DFT results

According to r2SCAN meta-GGA, the (011) facet of orthorhombic Sr2PbO4 (strontium orthoplumbate) (Pbam) has a surface energy per unit area of 0.97 J/m². At the r2SCAN meta-GGA level, interstitial N in ZrNi2Si2 (I4/mmm) shows an interstitial nitrogen binding energy of -0.72 eV, a change in cell volume induced by one extra nitrogen atom of 9.0 Å³ and a change in total cell magnetisation on addition of one nitrogen atom of 0.00 μ_B. At the r²SCAN0 level, cubic Sr6HfO8 (Fm-3m) shows a ΔHf of -3.18 eV atom⁻¹. According to r²SCAN+rVV10, tetragonal AgInTe2 (silver indium telluride) (P-4m2) has a bulk modulus B0 of 45 GPa. Measurements on AgInTe2 (I-42d) find a bulk modulus of 34.01 GPa (powder). According to r²SCAN+rVV10, galena (lead(II) sulfide) has an atomic volume of 26.2 A^3/atom. Experimentally, it has a volume of 25.86 Å³/atom (120 K, diffraction). At the the study of adsorption in the RPA (on RPBE's orbitals and r²SCAN's structures) level, the (0001) facet of rhombohedral TiVO3 (R-3) (sites: 1) shows a hydrogen adsorption energy in the random phase approximation of -0.22 eV, a nitrogen adsorption energy in the random phase approximation of 0.05 eV and an adsorption energy difference (H minus N) in the random phase approximation of -0.28 eV. According to r2SCAN meta-GGA, LuCu5 (F-43m) has an atomic volume of 13.7 A^3/atom. According to r2SCAN meta-GGA, monoclinic CoGa8Sn7F40 (C2) (remark: the magnetic order is undecided) has a site magnetic moment (max.) of 2.52 μ_B, a magnetization of 0.04 T and a lowest energy among non-FM spin configurations, referenced to FM of 0.0 meV per magnetic atom. At the r²SCAN+U level, monoclinic Fe2O(PO4) (C2/c) shows a site magnetic moment (max.) of 3.93 μ_B, a magnetization of 0.00 T and a lowest energy among non-FM spin configurations, referenced to FM of -58 meV per magnetic atom. Experimentally, Fe2O(PO4) (Pnma) has an ordered moment of 4.22 μB (for Fe, the larger of two iron sites, at 12.1 K). At the r2SCAN meta-GGA level, tetragonal ordered Fe3Sn0.5Si0.5 (P4/mmm) shows a mass per unit volume of 7.91 g/cm³, a decomposition energy ΔEd (compound minus competing phases) of 98 meV/atom, a cohesive energy of 4.51 eV atom⁻¹ and an electronic DOS g(EF) of 0.63 per eV per atom. At the r²SCAN+rVV10 level, the (01-15) facet of rhombohedral Sb2AsSe (R-3m) shows a surface energy per unit area of 0.12 J/m². At the r2SCAN meta-GGA level, the (100) facet of monoclinic Ca3CoC4 (C2/m) (nonmagnetic calculation) shows a WF of 2.47 eV. At the r2SCAN meta-GGA level, monoclinic RbNbSBr4 (C2) shows a magnetization M of 0.00 μB/atom. At the r²SCAN+rVV10 level, hexagonal Ba2RhZn (P63/mmc) shows a bulk modulus B0 of 20 GPa. According to r2SCAN meta-GGA, the (110) facet of orthorhombic Ti2NbAl (Cmcm) (remark: on (110), N next to Al and Ti, H to Nb and Ti) has an E_ads(dissociated NH3, adjacent fragments, r2SCAN) of -2.53 eV. At the r2SCAN meta-GGA level, orthorhombic Ca2Ga2O5 (Ima2) shows a mass per unit volume of 4.58 g/cm³ and a cohesive energy of 5.30 eV atom⁻¹. According to r2SCAN meta-GGA, tetragonal Rh2Pt3 (I4/mmm) has a mass per unit volume of 17.84 g/cm³, a decomposition energy ΔEd (compound minus competing phases) of 4 meV/atom, a cohesive energy of 5.61 eV atom⁻¹ and an electronic DOS g(EF) of 1.28 per eV per atom. At the r²SCAN+rVV10 level, the (101) facet of monoclinic ordered ZnGeSb0.5As1.5 (C2) shows a surface energy per unit area of 0.83 J/m². At the r2SCAN meta-GGA level, brannerite-type thorium titanate shows a ΔHf of -3.62 eV atom⁻¹. As measured, it has a formation enthalpy of -3095 kJ/mol (monoclinic (thorutite), 298 K). According to r²SCAN+rVV10, monoclinic MoCd11As24 (P2) has an atomic volume of 24.8 A^3/atom. According to r2SCAN meta-GGA, orthorhombic Y3TaN4 (Cmmm) has a bulk modulus B0 of 209 GPa. At the r2SCAN meta-GGA level, monoclinic ZnNi2O3(O2) (C2/m) (remark: the magnetic order is undecided) shows a site magnetic moment (max.) of 1.18 μ_B, a magnetization of 0.27 T, a magnitude of the spin polarization at the Fermi level of 100 % and a lowest energy among non-FM spin configurations, referenced to FM of 4 meV per magnetic atom. According to r²SCAN+rVV10, tetragonal BaGaAlS4 (P4/nbm) has a modulus of rigidity (G) of 21 GPa and a modulus of elasticity in tension of 54 GPa. According to r2SCAN meta-GGA, rhombohedral MnFe8 (R-3) has a ΔHf of 0.05 eV atom⁻¹.